Ag$_{2}$Tl$_{3}$SbTe$_{4}$ (C2/m)
functional: r²SCAN, of the electrons alone, at long wavelengths
optical birefringence: 0.658
refractive index: 4.304

calcium molybdenum boride (CaMoB$_{4}$) (P6/mmm)
functional: r²SCAN, from the optical spectrum
plasma frequency of the Drude term: 4.63 eV

hafnium titanium sulfide (HfTi$_{2}$S$_{6}$) (C2/m)
functional: r2SCAN
calculated bandgap energy: 0.54 eV

lithium zinc tantalum oxide (Li$_{5}$Zn$_{4}$Ta$_{7}$O$_{24}$) (R3)
functional: r2SCAN
ρ: 7.56 g/cm^3
energy above the convex hull of competing phases: 34 meV per atom
atomisation energy per atom: 6.12 eV atom⁻¹

ZnWO4 (P2/c)
functional: HSE06, of the electrons alone, at long wavelengths
optical birefringence: 0.142
refractive index: 2.110
lab value: refractive index = 2.19 (single crystal, at 633 nm)

yttrium ruthenium germanide (Y$_{5}$Ru$_{2}$Ge) (I4/mcm)
functional: PBEsol
formation energy per atom: -0.45 eV atom⁻¹

rock-salt LaAs (Fm-3m)
functional: r2SCAN
volume per atom: 29.8 Å³ per atom
lab value: volume = 28.72 Å³/atom (diffraction)

UO$_{6}$S (P4$_{2}$/m)
functional: r2SCAN
ε$_{∞}$: 2.88
lowest optic-mode frequency ω$_{opt}$,min: 48 cm^-1
max. Gamma-point phonon frequency (incl. LO/TO splitting): 1193 cm^-1
negative-permittivity bandwidth in the 770–1250 cm⁻¹ range: 97 cm^-1